Simulation summary

crystal; symmetry; system; experiment; functional; remark; result
18R-ZnS; -; -; ZnS (4-layer polytype, P63mc): volume 19.81 Å³/atom (diffraction); GGA-PBEsol; -; cell volume per atom 19 A^3/atom
GaTe; -; free-standing 2D crystal, +3% in-plane uniaxial strain perpendicular to the shortest lattice vector; -; r²SCAN; -; lowest q = 0 optical phonon frequency ν_opt (minus sign if imaginary) 45.75 cm⁻¹
NbTe2; -; free-standing 2D crystal; -; MACE-MPA-0 (machine-learned potential); -; ΔEf -0.5 eV atom⁻¹
GeNb3C3Sn; P3m1; -; -; rev-vdW-DF2; doubtful: it includes the strain energy of another functional's geometry; ΔEf 0.2 eV atom⁻¹
SrTiO3; P63/mmc; +3.6% biaxial strain in the (0001) plane; SrTiO3 (phase not stated): electron mass 4.9 m_e (5.3e+20 carriers per cm³, 4.2 K, density-of-states, all ellipsoids, n-type hydrogen-reduced, magnetic susceptibility); GGA-PBEsol; -; average electron effective mass 0.63 mₑ
Bi2Ag3SbSe6; P-3m1; -; -; r²SCAN; -; "a 4.146 Å; lattice parameter c 19.75 Å; ρ 7.554 g/cm^3; ⟨dNN⟩ 2.886 Å"
Al3As2Sb; P3m1; ε_biax = -1% in the (0001) plane; -; r²SCAN; -; lattice strain perpendicular to the (0001) planes 0.435 %
LiRhPtBi; F-43m; at 9 GPa; -; WC; -; mean Fermi speed 3.125 10⁵ m/s
Ge4WPbO8; P2/m; -; -; GGA-PBEsol; -; average Pb-site bond length (6 nearest neighbors) 2.521 Å
NiCo3RuSi10; Cm; -; -; r²SCAN; -; cell volume per atom 13 A^3/atom
stishovite (SiO2); P42/mnm; -; -; revTPSS; -; structural energy difference relative to the C2221 form 76.34 meV per atom
Ti3CN2; Immm; ε_biax = -2.4% in the (010) plane; -; r²SCAN; -; "density of electronic states g(E) within roughly 0.2 eV on either side of the Fermi level 0.336 states/eV per atom; energy difference ΔE with respect to the unstrained lattice 25.82 meV per atom; mean in-plane stress (negative in compression) -18.19 GPa"